Rh₃ZrLu₂ [P3̄m1, no. 164]
functional: DFT (PBE)
ΔHf: -0.87 eV per atom

TaNi₂Te₃ [P2₁/m, no. 11]
functional: r²SCAN+rVV10
magnetic moment: 0.00 μB per atom

MgCs₂Br₄ [P2₁/m, no. 11]
functional: HSEsol
ΔHf: -1.83 eV per atom

FeMo₂B₂ [P4/mbm, no. 127]
functional: DFT (PBE)
theoretical density: 8.51 g/cm³
E_hull (compound itself excluded from the hull): 12 meV/atom
cohesive energy: 6.46 eV per atom
N(EF): 0.54 per eV per atom
observed: density 8.441 g/cm³

CdPb₂F₆ [P3̄m1, no. 164]
functional: PBE0
magnetic moment: 0.00 μB per atom

TlBF₄ [F4̄3m, no. 216]
functional: HSE06 hybrid DFT
calculated bandgap energy: 7.54 eV

LuNi3Zn2 [P6/mmm]
functional: r2SCAN meta-GGA
shear modulus: 62 GPa
tensile modulus: 161 GPa

Pd₂MgGd [Fm3̄m, no. 225]
functional: r2SCAN meta-GGA
volume: 19.3 Å^3/atom

cubic TiLaO₃ [Pm3̄m, no. 221]
functional: r2SCAN meta-GGA
theoretical density: 6.41 g/cm³
E_hull (compound itself excluded from the hull): 42 meV/atom
cohesive energy: 6.91 eV per atom
N(EF): 0.41 per eV per atom

MnRbCs₂Cl₆ [P1̄, no. 2]
functional: r²SCAN+rVV10
ΔHf: -2.02 eV per atom

Na2CuO2 [Immm]
functional: r2SCAN meta-GGA
volume: 18.8 Å^3/atom

RbCoI3 [Pm-3m]
functional: r²SCAN+rVV10
magnetic moment: 0.00 μB per atom

P3N3Br6 [R3m]
functional: r²SCAN+D4
volume: 29.6 Å^3/atom
observed: P3N3Br6 (Pnma): volume 26.67 Å³/atom (diffraction)

EuPdP [P63/mmc]
functional: r2SCAN meta-GGA
max. atomic moment: 6.68 μB
μ0M: 1.26 T
magnitude of the spin polarisation of the Fermi-level density of states: 83 %
E(lowest non-FM order) − E(FM): 1 meV per magnetic atom

Co₂Y [P6/mmm, no. 191]
functional: r2SCAN meta-GGA
max. atomic moment: 1.65 μB
μ0M: 0.00 T
magnitude of the spin polarisation of the Fermi-level density of states: 0.0 %
E(lowest non-FM order) − E(FM): -54.8 meV per magnetic atom
observed: Co2Y (amorphous): saturation moment per atom 1.07 μB (approximate, moment per Co atom)

VCrF₄ [C2/m, no. 12]
functional: r2SCAN meta-GGA
max. atomic moment: 3.10 μB
μ0M: 0.00 T
E(lowest non-FM order) − E(FM): -3 meV per magnetic atom

Mn₂C [I4₁/amd, no. 141]
functional: r2SCAN meta-GGA
theoretical density: 5.83 g/cm³
cohesive energy: 4.69 eV per atom
N(EF): 0.161 per eV per atom

Ir₂BaSb₂ [P3₂21, no. 154]
functional: r2SCAN meta-GGA
ΔHf: -0.53 eV per atom

Zn₃Cs₂N₂S [Cm, no. 8]
functional: r2SCAN meta-GGA
magnetic moment: 0.00 μB per atom

SnAg₂Se₃ [Imm2, no. 44]
functional: r²SCAN+rVV10
ΔHf: -0.25 eV per atom

Ga₃CuNb₂ [Cmcm, no. 63]
functional: r2SCAN meta-GGA
volume: 14.8 Å^3/atom

Na₂O₂ [Immm, no. 71]
functional: HSE06 hybrid DFT
calculated bandgap energy: 3.94 eV

Cu₂GdI₅ [I4/m, no. 87]
functional: r²SCAN+rVV10
volume: 33.8 Å^3/atom

UOS [P4/nmm]
functional: r2SCAN meta-GGA
theoretical density: 9.52 g/cm³
cohesive energy: 6.58 eV per atom
observed: density 9.644 g/cm³ (tetragonal)